DFT results

Task: estimate the MS2 result for trigonal In2GaP3 (indium gallium phosphide) [P3m1] (remark: doubtful: it includes the strain energy of another functional's geometry).
Answer: formation energy -0.3 eV atom⁻¹

Task: estimate the DFT-PBEsol result for trigonal LaMg2Ge2 (lanthanum magnesium germanide) [P-3m1].
Answer: formation energy -0.5 eV atom⁻¹

Task: estimate the PET-OMat-S (machine-learned potential) result for trigonal CuGe2SnTe5 [P3m1] (remark: doubtful: it includes the strain energy of another functional's geometry).
Answer: formation energy -0.1 eV atom⁻¹

Task: estimate the DFT-PBE result for hexagonal ordered Ge1.5Si1.5N4 [P-6] (remark: doubtful: it includes the strain energy of another functional's geometry).
Answer: formation energy -0.5 eV atom⁻¹

Q: What does DFT-PBEsol give for La2CoHfO6 [Fm-3m] (remark: not the ground state; doubtful: it includes the strain energy of another functional's geometry)?
A: The formation energy is -2.8 eV atom⁻¹.

Task: estimate the DFT-PBEsol result for β-iron(III) phosphate (remark: not the ground state).
Answer: formation energy -1.9 eV atom⁻¹
Experimentally, FePO4 (phase not stated) has a formation enthalpy of -1297 kJ/mol.

Task: estimate the DFT-PBE result for CsCl-type rhodium aluminide.
Answer: formation energy -1.1 eV atom⁻¹
Experiment gives it a formation enthalpy of -212.7 kJ/mol (powder, direct synthesis calorimetry).

Task: estimate the PET-OMat-S (machine-learned potential) result for VTaNbC3 [C2/m] (C2/m order with 67% unlike pairs).
Answer: formation energy -0.5 eV atom⁻¹

Q: What does DFT (LDA) give for cubic magnesium manganite (MgMn2O4) [Fd-3m]?
A: The formation energy is -2.2 eV atom⁻¹.

Q: What does DFT-PBEsol give for InGaAlAs3 [Cm]?
A: The formation energy is -0.3 eV atom⁻¹.

Q: What does MS2 give for monoclinic SnSiGe2O8 [C2/m] (C2/m ordering, 33% unlike pairs) (remark: doubtful: it includes the strain energy of another functional's geometry)?
A: The formation energy is -1.9 eV atom⁻¹.

Task: estimate the DFT-PBE result for hexagonal NbMoN2 (niobium molybdenum nitride) [P-6m2] (remark: doubtful: it includes the strain energy of another functional's geometry).
Answer: formation energy -0.6 eV atom⁻¹

Task: estimate the DFT-PBE result for rhombohedral RbZn2BO3Br2 [R32].
Answer: formation energy -1.8 eV atom⁻¹

Q: What does PET-OMat-S (machine-learned potential) give for Re2CoSi [F-43m]?
A: The formation energy is 0.1 eV atom⁻¹.

Q: What does WC give for tetragonal PZT 50/50 (Pb2ZrTiO6) [I4mm] (remark: doubtful: it includes the strain energy of another functional's geometry)?
A: The formation energy is -2.5 eV atom⁻¹.

Q: What does SevenNet-l3i5 (machine-learned potential) give for ScCo2 [Fd-3m]?
A: The formation energy is -0.4 eV atom⁻¹.
Measurements on ScCo2 (Fd-3m) find a formation enthalpy of -97.49 kJ/mol (powder, direct synthesis calorimetry).

Q: What does r2SCAN+rVV10 give for hexagonal Nb3Ti2Si3 (niobium titanium silicide) [P63/mcm] (remark: doubtful: it includes the strain energy of another functional's geometry)?
A: The formation energy is -0.7 eV atom⁻¹.

Task: estimate the MACE-MPA-0+D3(BJ) (machine-learned potential) result for beta-silicon nitride.
Answer: formation energy -1.3 eV atom⁻¹
In the lab, it shows a formation enthalpy of -828 kJ/mol (powder, 298.15 K, fluorine combustion calorimetry).

Task: estimate the MACE-MPA-0 (machine-learned potential) result for rhombohedral BiRuO3 (bismuth ruthenium oxide) [R3c].
Answer: formation energy -1.1 eV atom⁻¹

Task: estimate the DFT (LDA) result for orthorhombic ordered Ta0.75Nb0.25C [Pmmm].
Answer: formation energy -0.7 eV atom⁻¹

Q: What does DFT-PBEsol give for Pb3SeTe2 [C2/m]?
A: The formation energy is -0.4 eV atom⁻¹.

Q: What does SevenNet-l3i5 (machine-learned potential) give for trigonal WMoSe2Te2 [P3m1] (remark: doubtful: it includes the strain energy of another functional's geometry)?
A: The formation energy is -0.4 eV atom⁻¹.

Q: What does MACE-MPA-0 (machine-learned potential) give for tetragonal NdBi2O4Br [P4/mmm]?
A: The formation energy is -2.1 eV atom⁻¹.

Q: What does DFT-r2SCAN give for tetragonal Ba2AgInO4 (barium silver indium oxide) [P4/mmm] (remark: doubtful: it includes the strain energy of another functional's geometry)?
A: The formation energy is -2.0 eV atom⁻¹.

Q: What does revPBE+D3(BJ) give for orthorhombic LuGaSb (lutetium gallium antimonide) [Imma] (remark: doubtful: it includes the strain energy of another functional's geometry)?
A: The formation energy is -0.4 eV atom⁻¹.

Q: What does DFT (LDA) give for cubic Cu-In compound CuIn2 [Fm-3m]?
A: The formation energy is -0.1 eV atom⁻¹.

Task: estimate the PET-OMat-S (machine-learned potential) result for hexagonal Os-Ga compound Os3Ga [P63/mmc].
Answer: formation energy 0.4 eV atom⁻¹

Q: What does DFT-r2SCAN give for tetragonal Sb2AlAs3 [I-4m2]?
A: The formation energy is 0.1 eV atom⁻¹.

Q: What does PBE+D3(BJ) give for cubic Li-Mg-Ga compound LiMg2Ga [Fm-3m]?
A: The formation energy is -0.2 eV atom⁻¹.

Q: What does DFT-PBE give for In3GaP4 [Cm] (remark: doubtful: it includes the strain energy of another functional's geometry)?
A: The formation energy is -0.3 eV atom⁻¹.

Task: estimate the DFT-PBE result for orthorhombic ordered LaSi0.5Ge0.5 [Pmn21] (remark: doubtful: it includes the strain energy of another functional's geometry).
Answer: formation energy -0.7 eV atom⁻¹

Q: What does PBEsol+D3(BJ) give for orthorhombic SrCaAsCl [Pmmm]?
A: The formation energy is -1.7 eV atom⁻¹.